{"compound": "cubic CsKTl2F6", "space_group": "F-43m", "method": "LAK", "computed band gap Eg [eV]": 2.36}
{"compound": "orthorhombic Ru3NiPt2Al6 (010)", "space_group": "Cmmm", "system": "19.2 Å thick", "method": "r2SCAN", "computed band gap Eg [eV]": 0.00}
{"compound": "rhombohedral Li2TaNbO6", "space_group": "R3", "method": "r2SCAN", "computed band gap Eg [eV]": 4.02}
{"compound": "beta-Si3N4", "space_group": "P63/m", "system": "(0001) surface, 7.3 Å film", "experimental value": "bulk Si3N4 (amorphous): band gap 5.0 eV (approximate value)", "method": "RPBE", "computed band gap Eg [eV]": 1.83}
{"compound": "sinoite (disilicon dinitride oxide)", "method": "HSE06@PBE", "computed band gap Eg [eV]": 6.40}
{"compound": "TiMoCu2", "space_group": "Pmn21", "system": "(010) surface, 9.6 Å film", "method": "PBE", "computed band gap Eg [eV]": 0.00}
{"compound": "rhombohedral Cs2FI (11-20)", "space_group": "R-3m", "system": "9.6 Å thick", "method": "HSE06@PBE", "computed band gap Eg [eV]": 4.34}
{"compound": "orthorhombic ordered GeS0.5Te0.5", "space_group": "Pmn21", "method": "HSE06", "computed band gap Eg [eV]": 0.84}
{"compound": "stishovite (silica)", "space_group": "P42/mnm", "system": "(100) facet, 4.2 Å thick", "experimental value": "bulk SiO2 (P42/mnm): optical gap 8.75 eV (single crystal, 290 K, optical absorption threshold)", "method": "PBE0@PBE", "computed band gap Eg [eV]": 7.27}
{"compound": "rhombohedral CaCdC2O6", "space_group": "R-3", "method": "PBEsol+D3", "computed band gap Eg [eV]": 3.62}
{"compound": "orthorhombic ordered Si0.5Ge0.5O2", "space_group": "C2221", "method": "PBE", "computed band gap Eg [eV]": 4.18}
{"compound": "monoclinic LiAuI4", "space_group": "P21/c", "method": "HSE06@PBE", "computed band gap Eg [eV]": 0.95}
{"compound": "orthorhombic Ga3PAs2 (100)", "space_group": "Imm2", "system": "7.9 Å thick", "method": "r2SCAN", "computed band gap Eg [eV]": 1.34}
{"compound": "Zn2SSe", "space_group": "P63mc", "system": "(10-10) surface, 10.3 Å film", "method": "HSE06@PBE", "computed band gap Eg [eV]": 2.58}
{"compound": "alpha-tin selenide", "space_group": "Pnma", "system": "two-dimensional structure, 3 ML", "experimental value": "SnSe (alpha phase, Pnma): band gap 1.4 eV (few layers, film, 6 layers, 4.2 K, scanning tunneling spectroscopy)", "method": "HSE06@PBE", "computed band gap Eg [eV]": 1.20}
{"compound": "orthorhombic Ga2Al2AsP3", "space_group": "Fmm2", "method": "PBE", "computed band gap Eg [eV]": 1.48}
{"compound": "rhombohedral CaMgS2 (10-10)", "space_group": "R-3m", "system": "4.5 Å thick", "method": "HSEsol", "computed band gap Eg [eV]": 3.12}
{"compound": "Ta4RuNi", "space_group": "I422", "system": "(100) surface, 12.5 Å film", "method": "PBE", "computed band gap Eg [eV]": 0.00}
{"compound": "Ga2AlAs2Sb", "space_group": "P3m1", "method": "HSE06", "computed band gap Eg [eV]": 0.69}
{"compound": "orthorhombic strontium iodide (100)", "space_group": "Pnma", "system": "18.9 Å thick", "method": "PBE", "computed band gap Eg [eV]": 3.85}
{"compound": "cubic yttrium nitride (001)", "space_group": "Fm-3m", "system": "14.5 Å thick", "experimental value": "bulk YN (Fm-3m): band gap 1.5 eV", "method": "PBE", "remark": "doubtful: the gap is so narrow that the bands may be crossed or inverted", "computed band gap Eg [eV]": 0.10}
{"compound": "Na4Bi3SbSe8", "space_group": "R-3m", "method": "TPSS", "computed band gap Eg [eV]": 1.20}
{"compound": "BaSrZr2O6", "space_group": "I4mm", "method": "HSE06", "computed band gap Eg [eV]": 4.76}
{"compound": "monoclinic WMo2S4Se2", "space_group": "Cm", "system": "two-dimensional structure, 2 ML", "method": "HSE06@PBE", "computed band gap Eg [eV]": 1.75}